double perovskite NaSm2IrO6: calculated and measured properties

Volume: calculated: r2SCAN 12.61 Å³/atom | measured: 12.66 Å³/atom (294 K, diffraction)